DFT results

## MgZnO2 in F-43m, No. 216
DFT-PBE results
remark: doubtful: it includes the strain energy of another functional's geometry
configurational energy (P-4m2 ordering taken as zero): 2.620 meV/atom

## LiGe in Immm, No. 71
DFT-r2SCAN results
average volume per atom: 20 Å^3/atom
measured: LiGe (I41/a): volume = 17.23 Å³/atom (293 K, diffraction)

## phosphorus (P), two-dimensional structure, uniaxial strain εxx = +0.8%, x ∥ shortest lattice vector
DFT-PBEsol results
transverse in-plane strain ε_trans: -0.803 %

## Sr2ScReO6 in Fm-3m, No. 225, +2.25% equibiaxial strain in (001), other strain components zero
DFT-r2SCAN results
remark: doubtful
spin polarisation near the Fermi level: 99.80 %
maximum atom-resolved spin moment: 1.567 μB

## InGa2P3 in P3m1, No. 156
HSE06@PBE results
computed E_gap: 1.4 eV

## ZrIr2 in Fd-3m, No. 227
WC results
density of states within about 0.2 eV of the Fermi energy: 0.937 states/eV per atom

## BaPbHf2O6 in P4/mmm, No. 123, at 5 gigapascals
GW (G0W0@PBEsol) results
computed smallest valence-to-conduction band gap at the same k-point: 4.373 eV

## In3AlN4 in Cm, No. 8, +0.75% biaxial strain parallel to (001)
PET-OMAD-S (machine-learned potential) results
strain-induced change in total energy: 1.149 meV/atom
⟨σ∥⟩ (tension positive): 1.700 GPa